Simulation summary

## La2CdO2 (I4/mmm)
DFT-r2SCAN results
remark: without LO-TO splitting
highest phonon wavenumber at q = 0 (without LO–TO splitting): 384 cm⁻¹

## NiLa$_{2}$Te (R-3m), constrained to the La$_{2}$PtTe lattice
PET-OMat-S (machine-learned potential) results
remark: without LO-TO splitting
highest phonon wavenumber at q = 0 (without LO–TO splitting): 136 cm⁻¹

## SnMg$_{2}$O$_{4}$ (C2/m)
r2SCAN+D3(BJ) results
remark: without LO-TO splitting
highest phonon wavenumber at q = 0 (without LO–TO splitting): 718 cm⁻¹

## Cd$_{2}$ZnSe$_{3}$ (P3m1)
DFT-r2SCAN results
remark: without LO-TO splitting
highest phonon wavenumber at q = 0 (without LO–TO splitting): 231 cm⁻¹

## tetragonal zircon BiVO4 (I41/amd), -1.6% biaxial strain in the (001) plane
DFT-PBEsol results
remark: without LO-TO splitting
highest phonon wavenumber at q = 0 (without LO–TO splitting): 877 cm⁻¹
experiment: unstrained BiVO4 (I41/amd): highest zone-centre phonon 858 cm⁻¹ (Raman)

## SnZnCdSe$_{4}$ (I-4), (001)-plane biaxial strain: +2%, cell clamped out of plane
DFT-r2SCAN results
remark: without LO-TO splitting
highest phonon wavenumber at q = 0 (without LO–TO splitting): 232 cm⁻¹

## ZnAg$_{2}$SiO$_{4}$ (Pc)
DFT-HSE06 results
remark: without LO-TO splitting
highest phonon wavenumber at q = 0 (without LO–TO splitting): 931 cm⁻¹

## WGe$_{2}$ (I4/mmm), (001) in-plane biaxial strain of +2%
SevenNet-l3i5 (machine-learned potential) results
remark: without LO-TO splitting
highest phonon wavenumber at q = 0 (without LO–TO splitting): 257 cm⁻¹

## Li2Sr2PAs (P-6m2)
DFT-PBEsol results
remark: without LO-TO splitting
highest phonon wavenumber at q = 0 (without LO–TO splitting): 412 cm⁻¹

## ordered Ge$_{0.7}$Si$_{0.3}$ (Imm2)
DFT-r2SCAN results
remark: without LO-TO splitting
highest phonon wavenumber at q = 0 (without LO–TO splitting): 407 cm⁻¹

## InLiCs$_{2}$F$_{6}$ (P-3m1), shear strain of +1.5% between the [11-20] and [0001] directions
DFT-r2SCAN results
remark: without LO-TO splitting
highest phonon wavenumber at q = 0 (without LO–TO splitting): 520 cm⁻¹

## HgFeZr$_{2}$ (P4/mmm)
DFT-r2SCAN results
remark: without LO-TO splitting
highest phonon wavenumber at q = 0 (without LO–TO splitting): 204 cm⁻¹